DFT results

K3Tl3VBr8 (R-3m, No. 166) by r2SCAN+U+rVV10 → site-projected magnetic moment of V 2.63 Bohr magnetons
SrGeBi (Cmcm) by r2SCAN+rVV10 → reflection dip wavelength λ_dip 510 nm, minimum reflectance of the dip 41 %
Ac2CuCoO6 (C2/m, No. 12) by r2SCAN+U → calculated E_g (direct) 0.93 eV, calculated band gap in the presence of spin-orbit coupling 0.20 eV
calcium pyroselenite (Pbca, No. 61) by HSE06 hybrid DFT → calculated band gap E_g 4.9 eV
CsBaVS4 (Pnma) by r2SCAN+rVV10 → Ba NQCC (absolute value) 37.3 MHz, highest zero-field quadrupole resonance frequency of the Ba nuclei 20.3 MHz, EFG tensor eigenvalue V_zz for V -0.60 ×10²¹ V/m², η of the EFG at V 0.52, V NQCC (absolute value) 0.756 MHz, highest zero-field quadrupole resonance frequency of the V nuclei 0.157 MHz
La2YIr4Ge3 (P-4m2, No. 115) by r2SCAN meta-GGA → absorptive part ε_2 of the interband dielectric function averaged from 800 to 2500 nm 23
Cs2RbNbTe4 (I-42m) by r2SCAN+rVV10 → shortest Nb–Te bond length 2.63 Å, shortest Rb–Te bond length 3.56 Å, shortest Cs–Te bond length 3.71 Å
NaTeO2Cl (P21/m, No. 11) by r2SCAN meta-GGA → electron DOS mass m_de 1.6 m0, effective density of states in the conduction band at 300 K 5.3e+19 per cm³, energy distance from the lowest conduction band to the next 1.17 eV, m_h* 2.4 m0, hole DOS mass m_dh 4.0 m0, N_v at 300 K 2e+20 per cm³
Ti3IrN (Imma, No. 74) by r2SCAN meta-GGA → average QTAIM atomic volume of Ti 9.5 Å3, average QTAIM atomic volume of Ir 28.2 Å3, average QTAIM atomic volume of N 11.2 Å3
Pu(TeO3)2 (P21/c, No. 14) by r2SCAN meta-GGA → effective mass of electrons at an angle of 14° to the crystallographic a axis 20 m0, m_e* along b 41 m0
SrCaAu2P2 (P-3m1, No. 164) by r2SCAN meta-GGA → Sr-4d N(E_F) per eV per Sr atom 0.074, Ca-3d N(E_F) per eV per Ca atom 0.039, Au-5d N(E_F) per eV per Au atom 0.011, P-3p N(E_F) per eV per P atom 0.034
Y2Au4Zn5 (Fmmm, No. 69) by r2SCAN meta-GGA → C_abs/V of a small sphere in water (400–700 nm) 19 μm²/μm³, C_abs/V of a small sphere in water (700–1350 nm) 4.3 μm²/μm³
YZn3Sb3 (P63/mmc, No. 194) by r2SCAN+rVV10 → average QTAIM charge of Y 1.74 e, average QTAIM charge of Zn 0.37 e, average QTAIM charge of Sb -0.95 e
KLiBaZnF6 (F-43m, No. 216) by r2SCAN meta-GGA → shortest Li–F bond length 2.01 Å, shortest Zn–F bond length 2.01 Å, shortest Ba–F bond length 2.84 Å, shortest K–F bond length 2.84 Å
La2Ir3ZnAs4 (P-4m2, No. 115) by r2SCAN meta-GGA → average QTAIM atomic volume of La 20.9 Å3, average QTAIM atomic volume of Ir 21.3 Å3, average QTAIM atomic volume of Zn 13.7 Å3, average QTAIM atomic volume of As 17.8 Å3
AgOsCl2F6 (Cmmm) by r2SCAN+rVV10 → ΔH_f -1.5 eV atom⁻¹
Mn5TiO12 (C2/m, No. 12) by HSE06 hybrid DFT → calculated band gap E_g 3.2 eV
ReB2-type ruthenium diboride by r2SCAN meta-GGA → modulus of elasticity in shear 191 GPa, E-modulus 476 GPa, lateral contraction ratio ν 0.25, density 7.66 g/cc, bulk modulus (K) 303 GPa, A_U 0.52; vs experimental value: RuB2 (Pmmn): Young's modulus = 366 GPa (polycrystal, nanoindentation), density = 7.567 g/cm³ (X-ray), bulk modulus = 281 GPa (X-ray diffraction under pressure)
Sr2Ca5Sn3N2 (Cmmm) by r2SCAN meta-GGA → Drude plasma frequency 1.33 eV, rms Fermi velocity ⟨v_F²⟩^(1/2) 4.21 ×10⁵ m/s, interconnect figure of merit ρλ 137 ×10⁻¹⁶ Ω m², smallest intraband plasma frequency 0.66 eV, maximum plasma frequency 1.73 eV, ρ × λ (best axis) 86.0 ×10⁻¹⁶ Ω m²
Rb3(B12H12)Cl (R-3m, No. 166) by r2SCAN + SOC → magnitude of the valence-band spin splitting 0.00 meV, linear-in-k valence-band spin-splitting parameter 0.00 eV Å, SOC-induced conduction-band spin splitting 0.00 meV, coefficient α of the linear-in-k spin splitting in the conduction band 0.00 eV Å
Cs2KLuSb2 (Ibam, No. 72) by r2SCAN+rVV10 shifted to the HSE06 gap → refractive index extrapolated to infinite wavelength 2.46, high-frequency dielectric constant ε_∞ 6.05, refractive index at 589 nm 3.01, Δn (long-wavelength limit) 0.143, Δn at 589 nm 0.365, photon energy at which the direct absorption coefficient reaches 1 μm⁻¹ 1.95 eV
LaZn13 (Fm-3c, No. 226) by r2SCAN meta-GGA → ΔH_f -0.2 eV atom⁻¹; vs experimental value: formation enthalpy = -277.2 kJ/mol (powder, 298 K, solution calorimetry in liquid tin)
MnAu2I4 (I-42m, No. 121) by HSE06 hybrid DFT → calculated band gap E_g 2.2 eV
LiGa4AlTe8 (P-42m, No. 111) by r2SCAN+rVV10 → calculated E_g (direct) 0.79 eV, calculated band gap in the presence of spin-orbit coupling 0.63 eV